* InGaSe2 (space group R3m): HSE06+D3(BJ) lowest optical-branch frequency at the BZ center (negative for an imaginary mode) 22.38 cm⁻¹
* CsCdP (space group P6̄m2): GGA-PBEsol (remark: doubtful: the gap is so narrow that the bands may be inverted) orientationally averaged effective hole mass (harmonic average) 0.187 m_0
* Ca₂Co₃Zn (space group R3̄m): MACE-MPA-0 (machine-learned potential) lowest optical-branch frequency at the BZ center (negative for an imaginary mode) 57.10 cm⁻¹
* Si (space group C2/m), external pressure of 2 GPa: r²SCAN average volume per atom 20.5 Å^3/atom [measured: Si (Fd-3m) at ambient pressure: volume 20.02 Å³/atom (diffraction)]
* BaLu2Se4 (space group Fd-3m): GGA-PBEsol static dielectric constant κ 13.8
* Nb₂ZrTiN₄ (space group P3m1): PET-OMAD-S (machine-learned potential) C44 130.8 GPa, ν_H 0.271, aggregate compressional wave velocity V_P 7.798 km s⁻¹, v_t (polycrystal) 4.368 km s⁻¹, Debye temperature from elastic constants 661.6 K
* YSc₂InN₄ (space group P4/mmm): SOGGA (remark: without LO-TO splitting) highest phonon wavenumber at q = 0 (without LO–TO splitting) 521 cm⁻¹
* S (space group P3₂21), shear strain of +1.2% between the [11̄00] and [112̄0] directions: HSE06+D3 calculated E_g (direct) 3.635 eV, E(ε) − E(0) 0.020 meV per atom, shearing stress 0.040 GPa
* AgLiSn₂Br₆ (space group R3): r2SCAN+D3(BJ)-ATM lowest optical-branch frequency at the BZ center (negative for an imaginary mode) 35.73 cm⁻¹, average electronic part of the relative permittivity 4.550, static refractive index n(0) averaged over directions 2.133, signed birefringence (n_ε − n_ω) -0.035
* Ga₂Al₃BN₂As₄ (space group Cm): PET-MAD-S 1.6 (machine-learned potential) (remark: doubtful: the cell and its end members may not have kept one structure) energy relative to the composition-weighted average of GaB₂NAs₂ and GaAl₂NAs₂ in their P3m1 forms 76.94 meV per atom
* CdHg₃ZnS₅ (space group R3m), external pressure of 1.5 GPa: Stillinger-Weber (force field) average volume per atom 23.4 Å^3/atom
* GaAl₅P₆ (space group P4̄m2): DFT-LDA calculated E_g 1.41 eV
* Ti₂C (space group P3̄m1): GGA-PBEsol (remark: doubtful) average electron speed at the Fermi level 2.441 10⁵ m/s
* HfCo₅ (space group Cmmm): SevenNet-0 (machine-learned potential) formation enthalpy -0.12 eV atom⁻¹
* CaMgGe (space group F4̄3m): r²SCAN (remark: without LO-TO splitting) highest phonon wavenumber at q = 0 (without LO–TO splitting) 229 cm⁻¹
* Rb₂SO₂F₄ (space group I4/mmm): GGA-PBEsol (remark: without LO-TO splitting) highest phonon wavenumber at q = 0 (without LO–TO splitting) 1143 cm⁻¹
* TiCu₂Al (space group Fm3̄m), (110) biaxial strain, ε = -1%: HISS lowest optical-branch frequency at the BZ center (negative for an imaginary mode) 148.8 cm⁻¹
* VMn₂Al (space group I4/mmm): SevenNet-0 (machine-learned potential) max. Γ phonon freq. (computed cell) 336.7 cm⁻¹
* SnS₂ (space group Fd3̄m), uniaxial [001] strain of -3.6%, laterally clamped: WC calculated E_g 1.00 eV [measured: unstrained SnS2 (P-3m1): band gap 2.2 eV (298 K, direct)]
* AlB₄N₅ (space group Imm2): r²SCAN lowest optical-branch frequency at the BZ center (negative for an imaginary mode) 307.1 cm⁻¹, Tr(κ_L)/3 at room temperature 188.6 W/(m·K), average lattice thermal conductivity of the isotopically pure crystal at room temperature 215.9 W/(m·K)
* HfSn₂ (space group Cmcm): MACE-MPA-0 (machine-learned potential) average volume per atom 22.6 Å^3/atom
* D022 TaAl₃: vdW-DF3-opt2 lowest optical-branch frequency at the BZ center (negative for an imaginary mode) 158.8 cm⁻¹
* GeSi7 (space group P-4m2), -1.5% uniaxial strain along [001]: r²SCAN average transverse strain 0.406 %
* NaLa₂TaS₄O₂ (space group P1): r²SCAN average electronic part of the relative permittivity 5.812, static refractive index n(0) averaged over directions 2.411
* MgHg3S4 (space group P3m1), +6.75% shear strain between [1-100] and [0001]: r²SCAN E(ε) − E(0) 4.819 meV per atom, shearing stress 0.913 GPa
* TaAu₅ (space group Cmmm): GGA-PBEsol Debye temperature from elastic constants 180.0 K
* InGaZnO4 (space group R3m): GGA-PBEsol (remark: doubtful) average electronic part of the relative permittivity 4.627, static refractive index n(0) averaged over directions 2.151 [measured: InGaZnO4 (phase not stated): electronic permittivity 3.6]
* Ti₂W₂C₃ (space group Imm2): r²SCAN electron-phonon coupling constant λ 0.572, electron mean free path at room temperature 3.756 nm
* SnAs4Se7 (space group P-3m1): r2SCAN+rVV10 formation enthalpy -0.14 eV atom⁻¹
* SrLuPt₂Ga₂ (space group P3̄m1): GGA-PBEsol formation enthalpy -0.95 eV atom⁻¹
* YPt₂Li (space group I4/mmm), lattice parameters set to YPt₂Cu values: M06-SX density of states N(E) averaged over approximately E_F ± 0.2 eV 0.314 states/eV per atom, average electron speed at the Fermi level 7.745 10⁵ m/s
* pyrite-type MgF₂: HSE calculated E_g 9.44 eV [measured: MgF2 (P42/mnm): band gap 12.2 eV]